Simulation summary

Task: estimate the r2SCAN result for Ga3AlP2As2 [Amm2] (+2.4% [010] uniaxial strain, lateral dimensions fixed) (remark: doubtful: it includes the strain energy of another functional's geometry).
Answer: energy relative to the unstrained cell 11.51 meV/atom

Task: estimate the HSEsol result for a 2D sheet of ZrPtSe4.
Answer: ionization energy 6.04 eV

Q: What does PW91 give for BaCaTi2O6 [P4/mmm]?
A: The volume is 12.4 Å³/atom.

Task: estimate the PET-OMat-S+D3(BJ) (machine-learned potential) result for ordered W0.25Mo0.75S2 [Imm2] (under biaxial strain of +0.5% in the (010) plane).
Answer: volume 17.7 Å³/atom

Task: estimate the LDA result for Sc5AlN6 [R32].
Answer: theoretical band gap 0.55 eV

Task: estimate the LDA result for InGaAl2As3Sb [P2_1] (at 4.5 GPa).
Answer: theoretical smallest direct gap 0.770 eV

Task: estimate the r2SCAN+rVV10 result for RuSe2 [Pnnm].
Answer: energy relative to the pyrite structure 19.43 meV/atom

Task: estimate the LDA result for ZnCu3O4 [I4mm] (at the lattice parameters of ZnSn3O4).
Answer: density of states within about 0.2 eV of the Fermi level 0.373 states/eV per atom

Q: What does PET-OMat-S (machine-learned potential) give for Hf2Zr2NbN5 [I4/mmm] (+2% biaxial strain in the (110) plane, other dimensions held)?
A: The energy relative to the unstrained cell is 17.54 meV/atom and the mean in-plane stress, positive in tension is 11.20 GPa.

Task: estimate the PBE+U result for K2BaV4O12 [I-4].
Answer: largest spin moment on one atom 0.000 μB

Q: What does PET-OMat-S (machine-learned potential) give for La2TiScO6 [P4/mmm] (remark: without LO-TO splitting)?
A: The top optical phonon is 707 cm-1.

Task: estimate the PET-OMat-S (machine-learned potential) result for Ni12CdAl3 [P4/mmm].
Answer: elastic constant C44 106.5 GPa, Poisson's ratio (Hill average) 0.318, longitudinal speed of sound in a polycrystal 5.803 km/s, transverse speed of sound in a polycrystal 3.000 km/s and elastic Debye temperature 440.9 K

Q: What does r2SCAN give for TaGe [F-43m]?
A: The density is 8.570 g/cm³, the mean distance to the nearest neighbour is 2.518 Å, the lattice constant a is 5.814 Å and the mean distance from the Ta site to its 4 nearest neighbours is 2.518 Å.

Task: estimate the PBE result for Li2MnF6 [P-31m] (remark: doubtful: it includes the strain energy of another functional's geometry).
Answer: energy of formation -2.61 eV/atom

Q: What does PBEsol give for LiGaS2 [P-3m1] (under biaxial strain of -1.5% in the (0001) plane)?
A: The strain normal to the (0001) plane is 0.585 %.

Q: What does PBE+D3(BJ) give for BaZrTe6 [Amm2] (under biaxial strain of +3% in the (001) plane)?
A: The longest distance from Zr to its first shell of neighbours is 3.270 Å and the strain normal to the (001) plane is -1.619 %.

Task: estimate the PBEsol result for TaTi3Si4 [Pmmm] (+3% [100] uniaxial strain, lateral dimensions fixed).
Answer: density of states within about 0.2 eV of the Fermi level 0.610 states/eV per atom, energy relative to the unstrained cell 9.189 meV/atom and uniaxial stress, positive in tension 6.789 GPa

Q: What does Stillinger-Weber (force field) give for HgZnSSe [R3m] (under biaxial strain of +3% in the (0001) plane)?
A: The volume is 24.6 Å³/atom.

Task: estimate the PBE result for a 2D sheet of ReSSe.
Answer: density of states within about 0.2 eV of the Fermi level 0.301 states/eV per atom

Q: What does optB88-vdW give for CaCu5-type YCu5 (under biaxial strain of -1.5% in the (0001) plane)?
A: The volume is 14.4 Å³/atom.
In the lab, unstrained YCu5 (P6/mmm) shows a volume of 14.81 Å³/atom (diffraction).

Task: estimate the PBEsol result for MnZnS2 [Cm] (under biaxial strain of -2% in the (010) plane).
Answer: longest distance from Zn to its first shell of neighbours 2.314 Å and strain normal to the (010) plane 1.962 %

Q: What does PBE give for L1₁-ordered PtCu?
A: The density of states within about 0.2 eV of the Fermi level is 0.433 states/eV per atom and the mean Fermi velocity is 7.277 10⁵ m/s.

Task: estimate the PBEsol result for ordered NiSi0.25Ge0.75 [Pm].
Answer: lattice constant a 5.249 Å, lattice constant b 3.439 Å, lattice constant c 5.678 Å, density 7.789 g/cm³, mean distance to the nearest neighbour 2.310 Å and β of the conventional cell 90.03 °

Q: What does LDA give for AgTaO3 [R-3c]?
A: The mean electron mass is 0.44 m_e.

Task: estimate the MACE-MPA-0 (machine-learned potential) result for In2GaSb3 [Cm].
Answer: elastic Debye temperature 200.7 K

Task: estimate the PET-OMAD-S+D3(BJ) (machine-learned potential) result for P4S5 [P21/m] (+0.75% uniaxial strain along [001]).
Answer: energy relative to the unstrained cell 0.125 meV/atom and uniaxial stress, positive in tension 0.251 GPa

Q: What does PBE give for Ti2ZrN3 [I4/mmm]?
A: The density of states within about 0.2 eV of the Fermi level is 0.374 states/eV per atom.

Q: What does SCAN give for a sheet of BiInTe3 (remark: doubtful)?
A: The ionization energy is 5.30 eV.

Task: estimate the PBEsol result for TaCoAl2 [Fmmm] (-1.6% uniaxial strain along [010]).
Answer: lattice constant a 5.346 Å, lattice constant b 5.282 Å, lattice constant c 8.071 Å, density 8.564 g/cm³, mean distance to the nearest neighbour 2.641 Å and shortest distance from Al to its first shell of neighbours 2.641 Å

Task: estimate the PBEsol result for ScGaGeSiO7 [P1] (under biaxial strain of -2% in the (001) plane) (remark: doubtful).
Answer: hole mass (harmonic mean over directions) 1.705 m_e

Task: estimate the PBE result for ErVO4 [I-4m2].
Answer: net moment 0.50 μB/atom

Q: What does PBE+U give for 2H-CsNiF3?
A: The lattice constant a is 6.337 Å and the lattice constant c is 5.285 Å.
Experimentally, it has a = 6.24, c = 5.22 Å (2H, X-ray diffraction).